First-principles data

r2SCAN+rVV10 predicts that tetragonal barium scandium bismuth sulfide BaSc2Bi2S [#123] has a magnitude of the Sc quadrupole coupling constant of 27.6 MHz, a highest nuclear quadrupole resonance frequency of scandium of 5.35 MHz, an EFG Vzz (Bi) of 35.7 ×10²¹ V/m², an EFG asymmetry (Bi) of 0.00, a magnitude of the Bi quadrupole coupling constant of 364 MHz and a highest nuclear quadrupole resonance frequency of bismuth of 60.7 MHz. r²SCAN predicts that V5MoAl2 [I4/mmm] has a hyperbolic spectral bandwidth Δ(ħω) of 0.00 eV and a mean ε2 over 800–2500 nm (interband only, no Drude term) of 39. r²SCAN gives cubic barium samarium niobate (Ba2SmNbO6) [#225] an average electron effective mass of 0.72 m₀. r2SCAN+rVV10 predicts that triclinic RbK2SbBr8 [#2] has a formation enthalpy of -1.20 eV atom⁻¹. r²SCAN predicts that FeRh2Zn [Fm-3m] has a ħω_p (intraband, unscreened) of 5.02 eV, a lowest volume plasmon energy Ep of 18.98 eV, a solar-weighted absorptance of an optically thick sample of 40 %, a fraction of daylight transmitted by a 10-nm-thick film of 12 % and a mean ε2 over 800–2500 nm (interband only, no Drude term) of 19. In experiments on MnScO3 (P21/c), the Curie-Weiss temperature is -100 K (roughly, from the magnetic susceptibility). r²SCAN gives h-MnScO3 an asymptotic Curie temperature of -461 K. r²SCAN gives tetragonal intermetallic CrFe2Pt [#139] a mean ε2 over 800–2500 nm (interband only, no Drude term) of 17. r2SCAN+U predicts that cubic erbium copper iron oxide ErCu3Fe4O12 [#204] has an elastic constant C11 of 345 GPa, an elastic constant C12 of 147 GPa and an elastic constant C44 of 104 GPa. r2SCAN+U predicts that tetragonal NiPtTeO6 [#102] has a me* in the ab plane of 0.52 m₀ and a me* along c of 0.92 m₀. r²SCAN predicts that Y2NiZn7 [P-4m2] has a nearest-neighbour spacing d(Zn–Zn) of 2.43 Å, a shortest Ni–Zn distance of 2.44 Å and a shortest Y–Zn distance of 3.10 Å. r2SCAN+U+rVV10 predicts that monoclinic strontium lead manganese bromide Sr2PbMnBr8 [#10] has an electron effective mass along b of 0.53 m₀, an electron effective mass at 2° from the c axis of 1.7 m₀ and an electron effective mass at 2° from the normal to the bc plane of 17 m₀. r2SCAN+rVV10 gives monoclinic Ba6BiTe2At3 [#12] a shortest Ba–Bi distance of 3.43 Å, a shortest Ba–Te distance of 3.44 Å and a shortest Ba–At distance of 3.67 Å. r²SCAN gives tetragonal NaCmMo2O8 [#82] a computed Eg of 3.25 eV. r²SCAN predicts that tetragonal barium manganese silver phosphide BaMnAgP [#129] has a shear modulus G of 23.6 GPa, a modulus of elasticity of 60.2 GPa, a Poisson's ratio of 0.28, a ρ_calc of 5.75 g/cm3, an incompressibility K of 44.9 GPa and an AU of 0.82. r²SCAN gives orthorhombic sodium platinum protactinium selenide NaPtPaSe3 [#63] an a-axis hole mass mh,a of 0.51 m₀ and a mh* (∥ c) of 3.5 m₀. HSE06 gives monoclinic PbBAsS4 [#4] a computed Eg of 2.68 eV.